Calculated properties

PtNiGeSi (P21/m); DFT (PBEsol) (remark: doubtful: it includes the strain energy of another functional's geometry); formation energy -0.5 eV/atom
TiAl2 (Cmmm); DFT-LDA (remark: doubtful: it includes the strain energy of another functional's geometry); formation energy -0.5 eV/atom
SrPbSi2O6 (P4/mmm); DFT (PBEsol); mean electron effective mass 0.31 m_e
MoW<sub>3</sub>Te<sub>8</sub>, sheet; revPBE (remark: doubtful: it includes the strain energy of another functional's geometry); energy of mixing from MoTe2 and WTe2 as such sheets -0.689 meV/atom
BiSbTe3, Pb substituting for Sb in a sheet, under +3% of biaxial strain in its plane, 25% Pb; DFT (PBEsol); work function 5.3 eV
RhCo, (001) film, ~8 Å slab cut parallel to {10-11} of the hexagonal parent structure, with Pt occupying the outermost Co sites; DFT (PBEsol); work function 5.3 eV
(100) tetragonal ScNi<sub>2</sub>Si<sub>2</sub> surface (I4/mmm), 5.7 Å slab; DFT (PBE); work function 4.4 eV
rhombohedral C (R-3m), sheet, 5 monolayers; rev-vdW-DF2; ionization energy 4.5 eV; vs experiment: C (graphene, P6/mmm): ionisation energy = 4.6 eV (monolayer)
Pd3Ni5 (Pm); PET-OMat-S (machine-learned potential); formation energy 0.1 eV/atom
trigonal MoSeTe (P-3m1); GLLB-SC; mean electron effective mass 0.60 m_e
(100) monoclinic InScO<sub>3</sub> surface (C2/m), 23.0 Å slab; DFT (PBEsol); electron affinity 4.1 eV
hexagonal NbSTe (P-6m2), substitutional Bi on the S site (Bi<sub>S</sub>), 1 of 8 replaced; vdW-DF2 (remark: doubtful: it includes the strain energy of another functional's geometry); substitution energy 2.3 eV
tetragonal LaY<sub>3</sub>P<sub>4</sub> (I4/mmm); DFT (PBE); density of states within about 0.2 eV of the Fermi level 0.099 states/eV per atom
(110) B1 KH surface, 11.9 Å slab; LAK; electron affinity 0.6 eV
tetragonal TiGeSb (P4/nmm), neutral Sb-site vacancy (V<sub>Sb</sub>), supercell size: 24 atoms, reference: pure elements; SevenNet-l3i5 (machine-learned potential); formation energy 1.9 eV
(010) monoclinic GaAlAs<sub>2</sub> surface (Cm), 6.0 Å slab; HSE06@PBE; ionization energy 5.8 eV
CuPt-ordered InGaAs2 (R3m), Cd substituting for Ga, 1 in 7; AM05 (remark: doubtful: it includes the strain energy of another functional's geometry); substitution energy 0.8 eV
Zr2Ti3Nb (P-6m2); optB88-vdW (remark: doubtful: it includes the strain energy of another functional's geometry); energy of mixing from ZrTi2 and ZrNb2 in the P-6m2 structure 14.57 meV/atom
rock-salt ZrN, substitutional S on the N site (S<sub>N</sub>), 1 of 16 replaced; AM05; density of states within about 0.4 eV of the Fermi level 0.330 states/eV per atom
(11-20) trigonal In<sub>2</sub>AlP<sub>3</sub> surface (P3m1), 4.1 Å slab; DFT (PBEsol); ionization energy 5.6 eV
orthorhombic GeSi<sub>3</sub>O<sub>8</sub> (Immm); DFT (PBEsol); calculated widest gap near the Fermi level 3.885 eV; calculated gap between filled and empty levels 3.885 eV
monoclinic In<sub>2</sub>Ga<sub>3</sub>AlP<sub>6</sub> (C2); DFT-LDA; calculated band gap 1.4 eV
Al<sub>7</sub>GaTe<sub>4</sub>Se<sub>4</sub>, sheet; DFT (PBEsol); electron affinity 3.8 eV
La4Mg3Zn (Im-3m); r2SCAN meta-GGA; density of states within about 0.4 eV of the Fermi level 0.952 states/eV per atom
(111) L12 Pd<sub>3</sub>Fe surface, 6.6 Å slab; MEAM (force field); surface energy 1.8 J/m2
monoclinic InGaScN<sub>3</sub> (P2<sub>1</sub>); DFT-LDA; density 5.684 g/cm³; mean distance to the nearest neighbour 1.991 Å; lattice constant a 5.862 Å; lattice constant b 5.312 Å; lattice constant c 5.874 Å; β of the conventional cell 119.9 °
monoclinic SnSi<sub>5</sub>Ge<sub>6</sub> (Pm), neutral Si-on-Ge antisite (Si<sub>Ge</sub>) (site 6 of 6), supercell size: 24 atoms, reference: pure elements; DFT (PBE); formation energy 0.0 eV
monoclinic Sn<sub>2</sub>SiGe<sub>3</sub> (Cm); PBE+D3(BJ) (remark: doubtful); density of states within about 0.2 eV of the Fermi level 0.020 states/eV per atom
(11-20) trigonal Ga<sub>2</sub>AlP<sub>2</sub>As surface (P3m1), 3.9 Å slab; PBE0@PBE; electron affinity 3.1 eV
(11-20) rhombohedral CaCdF<sub>4</sub> surface (R-3m), 5.7 Å slab; PBE+D4; electron affinity 3.1 eV
orthorhombic GeS (Pnma), sheet, 2 monolayers; r2SCAN meta-GGA; electron affinity 3.4 eV; vs experiment: GeS (Pnma): electron affinity = 4.11 eV (photoemission ionisation energy minus band gap)
cadmoselite (CdSe), (11-20) surface plane, 8.6 Å slab; DFT (PBE); ionization energy 5.8 eV; vs experiment: CdSe (P63mc): ionisation energy = 6.6 eV (photoemission threshold)